{"compound": "Na2LaBiSe3S", "space_group": "Pm, No. 6", "method": "LDA", "remark": "doubtful: it includes the strain energy of another functional's geometry", "enthalpy of formation [eV atom⁻¹]": -1.2}
{"compound": "Ba2ZnF6", "space_group": "P-3m1, No. 164", "system": "+1.5% uniaxial deformation along [0001]", "method": "HISS", "calculated electronic band gap [eV]": 9.4}
{"compound": "V2Ag", "space_group": "Fmmm, No. 69", "method": "rev-vdW-DF2", "calculated electronic band gap [eV]": 0.0}
{"compound": "Ca2TaNO3", "space_group": "Cmcm, No. 63", "method": "GGA-PBEsol", "calculated electronic band gap [eV]": 1.0}
{"compound": "Ag2HgGeS2Te2", "space_group": "C2, No. 5", "method": "LC-ωPBE", "calculated electronic band gap [eV]": 5.4}
{"compound": "Cd3Au2Zn", "space_group": "P4/mmm, No. 123", "method": "PET-OMAD-S (machine-learned potential)", "lowest zone-center optical phonon frequency (negative if imaginary) [cm-1]": 47.04}
{"compound": "wolframite NiWO4", "system": "under biaxial strain of +1.5% in the (010) plane", "method": "SCAN+rVV10", "remark": "not the ground state", "largest local spin magnetic moment μ_spin [μ_B]": 1.696, "lab value": "NiWO4 (P2/c): ordered moment = 2.25 μB (for Ni, by neutron diffraction, on a single crystal)"}
{"compound": "La2WN4", "space_group": "Fddd, No. 70", "method": "r2SCAN+D3(BJ)", "remark": "without LO-TO splitting", "highest phonon wavenumber at q = 0 (without LO–TO splitting) [cm-1]": 919}
{"compound": "KTlSe2", "space_group": "I4/mcm", "method": "GGA-PBEsol", "remark": "doubtful", "direction-averaged optical dielectric constant": 7.885, "long-wavelength refractive index n∞ averaged over polarisation directions": 2.808}
{"compound": "D022 TaNi3", "space_group": "I4/mmm, No. 139", "system": "under biaxial strain of -1.2% in the (100) plane", "method": "PET-OMat-S (machine-learned potential)", "E_strain [meV atom⁻¹]": 2.868, "average in-plane normal stress (+ tensile, − compressive) [GPa]": -3.181}
{"compound": "Sn2Ge5Si", "space_group": "P3m1, No. 156", "system": "+3% [0001] uniaxial strain, lateral dimensions fixed", "method": "GFN1-xTB (tight binding)", "lowest zone-center optical phonon frequency (negative if imaginary) [cm-1]": 34.89}
{"compound": "CdSnO3", "space_group": "P21/m, No. 11", "system": "-1.5% uniaxial deformation along [010]", "method": "r2SCAN+D3(BJ)", "ε(0)": 9}
{"compound": "Ge3Ga3Sb3SeS2", "space_group": "P31m", "system": "+1% uniaxial strain along [11-20]", "method": "r2SCAN+D3(BJ)", "cell volume per atom [A^3/atom]": 26}
{"compound": "KTlGeCl6", "space_group": "F-43m, No. 216", "method": "r²SCAN", "electron band mass [m0]": 0.50}
{"compound": "rock salt ZnS", "space_group": "Fm-3m, No. 225", "method": "LDA", "remark": "without LO-TO splitting", "highest phonon wavenumber at q = 0 (without LO–TO splitting) [cm-1]": 118, "lab value": "ZnS (F-43m): highest zone-centre phonon = 276.9 cm⁻¹ (inelastic neutron scattering at room temperature)"}
{"compound": "Ni3AgN", "space_group": "Pm-3m, No. 221", "system": "under biaxial strain of +3% in the (001) plane", "method": "r²SCAN", "net magnetization [μB/atom]": 0.3}